Computed values

crystal; symmetry; case; theory; remark; result; observed
ZrTa2C; Cmmm; -; vdW-DF-cx; -; "density of states within about 0.2 eV of the Fermi level 0.499 states/eV per atom; mean Fermi velocity 3.725 10⁵ m/s"; -
Pb3 Se3 Te1 Zn1; R3m, No. 160; using the Pb₃CdSe₃Te cell parameters; DFT-r2SCAN; -; lowest optical phonon at the zone centre (negative if imaginary) -34.80 cm⁻¹; -
Ge1 Si3 Sn2; P3m1, No. 156; ε_biax = -1.5% in the (0001) plane; DFT-PBEsol; -; "density of states within about 0.2 eV of the Fermi level 0.033 states/eV per atom; energy relative to the unstrained cell 5.320 meV/atom; mean in-plane stress, positive in tension -2.323 GPa"; -
Co1 Ge1 Sn1; F4̄3m, No. 216; -; DFT-HSE06; doubtful: it includes the strain energy of another functional's geometry; energy of formation 0.14 eV/atom; -
ordered Mg₀.₅Cd₀.₅S₀.₅Se₀.₅; P3m1, No. 156; ε_biax = +1% in the (0001) plane; AM05; -; theoretical smallest direct gap 1.347 eV; -
Mg2Cd3S4Se; R3m; -; N12-SX; -; theoretical band gap 2.28 eV; -
Ca1 I1 N1 Sr1; R3m, No. 160; -; HLE17; -; mean electron mass 0.68 m_e; -
Ga1 K1 S2; I4/mcm, No. 140; -; DFT-PBEsol; -; energy of formation -1.04 eV/atom; -
Au2PtZn4; R-3m; -; PET-MAD-S 1.6 (machine-learned potential); -; energy of formation -0.33 eV/atom; -
ordered Sr₀.₅Ca₀.₅Y₂Ag₂Au; Imm2, No. 44; -; DFT-r2SCAN; -; energy of formation -0.51 eV/atom; -
ordered Cd₀.₂₅Hg₀.₂₅Zn₀.₅Te; I4̄, No. 82; -; DFT-r2SCAN; -; volume 31.7 Å³/atom; -
Fe2 In1 Nb1; Fm3̄m, No. 225; ε_biax = +1% in the (110) plane; DFT-PBEsol; -; lowest optical phonon at the zone centre (negative if imaginary) 181.4 cm⁻¹; -
ordered In₀.₈Al₀.₂Sb; R3m, No. 160; -; PET-OMat-S (machine-learned potential); -; energy of formation -0.11 eV/atom; -
SnNbAsO6; P312; -; SOGGA; without LO-TO splitting; top optical phonon 744 cm-1; -
ordered In₂S₀.₅Se₁.₅Te; R3m, No. 160; -; DFT (LDA); -; density of states within about 0.2 eV of the Fermi level 0.229 states/eV per atom; -
Al5 Co4 Pt1; P4/mmm, No. 123; -; TASK; -; density of states within about 0.2 eV of the Fermi level 0.271 states/eV per atom; -
monoclinic Ga₂S₃; -; -; DFT (LDA); -; energy of formation -0.76 eV/atom; formation enthalpy = -516 kJ/mol (298 K, thermochemical tables)
Al3 Ga2 In1 Sb6; P3m1, No. 156; under biaxial strain of +2% in the (112̄0) plane, other dimensions fixed; DFT-PBEsol; -; "energy relative to the unstrained cell 8.064 meV/atom; mean in-plane stress, positive in tension 2.124 GPa"; -
Ba3GeO5; P-43m; -; DFT-HSE06; -; mean electron mass 0.40 m_e; -
ordered Sr₀.₅Ca₁.₅Ag₃Ge; R3m, No. 160; -; DFT-r2SCAN; -; density of states within about 0.4 eV of the Fermi level 0.419 states/eV per atom; -
ordered In₀.₅Sc₀.₅BN₂; I4̄2m, No. 121; -; DFT-r2SCAN; -; energy of formation -0.51 eV/atom; -
TiNiCuAl; F-43m; -; vdW-DF-C09; -; "elastic constant C44 119.5 GPa; Poisson's ratio (Hill average) 0.322; longitudinal speed of sound in a polycrystal 6.490 km/s; transverse speed of sound in a polycrystal 3.328 km/s; elastic Debye temperature 473.9 K"; -
Nb2 Ti6 V1 Zn3; Cmmm, No. 65; under biaxial strain of +2.4% in the (001) plane, other dimensions fixed; DFT-PBEsol; -; lowest optical phonon at the zone centre (negative if imaginary) 52.83 cm⁻¹; -
Al1 Ni1; Pmmn, No. 59; -; DFT (LDA); -; "density of states within about 0.2 eV of the Fermi level 0.563 states/eV per atom; mean Fermi velocity 4.535 10⁵ m/s"; -